{"compound": "Bi4O13Re2", "space_group": "P-1", "method": "r2SCAN+rVV10", "volume per atom [Å³ per atom]": 15.3}
{"compound": "CdGaSbS", "space_group": "R3m", "method": "r2SCAN+rVV10", "volume per atom [Å³ per atom]": 26.8}
{"compound": "As2BaO8Pb2", "space_group": "R-3m", "method": "DFT-r2SCAN", "volume per atom [Å³ per atom]": 14.8}
{"compound": "Ca2H6Os", "space_group": "P-3m1", "method": "DFT-r2SCAN", "volume per atom [Å³ per atom]": 10.5}
{"compound": "fergusonite NbO4Y", "method": "DFT-HSE06", "volume per atom [Å³ per atom]": 12.2, "experimental value": "volume 12.36 Å³/atom (diffraction)"}
{"compound": "AgCsO", "space_group": "Cmcm", "method": "r2SCAN+rVV10", "volume per atom [Å³ per atom]": 28.9, "experimental value": "AgCsO (I4/m): volume 27.01 Å³/atom (diffraction)"}
{"compound": "MoO12Rb6W2", "space_group": "C2/m", "method": "DFT-r2SCAN", "volume per atom [Å³ per atom]": 20.4}
{"compound": "AlCl6LiRb2", "space_group": "Fm-3m", "method": "r2SCAN+rVV10", "volume per atom [Å³ per atom]": 23.4}
{"compound": "ZnIn2Ga2O7", "space_group": "P63/mmc", "method": "r2SCAN+rVV10", "volume per atom [Å³ per atom]": 11.9}
{"compound": "P2Sr2Zn", "space_group": "Pmmn", "method": "DFT-r2SCAN", "volume per atom [Å³ per atom]": 25.3}
{"compound": "La4Bi3", "space_group": "I-43d", "method": "DFT-r2SCAN", "volume per atom [Å³ per atom]": 34.9}
{"compound": "MnO3Pt", "space_group": "R3c", "method": "r2SCAN+rVV10", "volume per atom [Å³ per atom]": 10.9}
{"compound": "Cu2MnSi", "space_group": "I4/mmm", "method": "DFT-r2SCAN", "volume per atom [Å³ per atom]": 12.2}
{"compound": "AlZn", "space_group": "P-6m2", "method": "DFT-PBEsol", "volume per atom [Å³ per atom]": 15.4}
{"compound": "GaInO4Sr", "space_group": "I-4", "method": "DFT-HSE06", "volume per atom [Å³ per atom]": 16.1}
{"compound": "NbO4Sc", "space_group": "I41/amd", "method": "DFT-r2SCAN", "volume per atom [Å³ per atom]": 13.0}
{"compound": "HfSe3", "space_group": "P21/m", "method": "r2SCAN+D4", "volume per atom [Å³ per atom]": 23.9}
{"compound": "AgAs2NaS4", "space_group": "C2", "method": "DFT-r2SCAN", "volume per atom [Å³ per atom]": 21.4}
{"compound": "H2LiN", "space_group": "I-4", "method": "r2SCAN+D3", "volume per atom [Å³ per atom]": 7.5, "experimental value": "volume 8.15 Å³/atom (diffraction)"}
{"compound": "I4Li3Na", "space_group": "P3m1", "method": "r2SCAN+rVV10", "volume per atom [Å³ per atom]": 32.8}
{"compound": "Br4Hg3Po", "space_group": "P1", "method": "r2SCAN+rVV10", "volume per atom [Å³ per atom]": 33.8}
{"compound": "C3Mg2O3Ti4", "space_group": "P-3m1", "method": "DFT-PBEsol", "volume per atom [Å³ per atom]": 9.8}
{"compound": "OsSbTe", "space_group": "P21/c", "method": "DFT-r2SCAN", "volume per atom [Å³ per atom]": 22.5}
{"compound": "AcInLa", "space_group": "P63/mmc", "method": "DFT-r2SCAN", "volume per atom [Å³ per atom]": 35.1}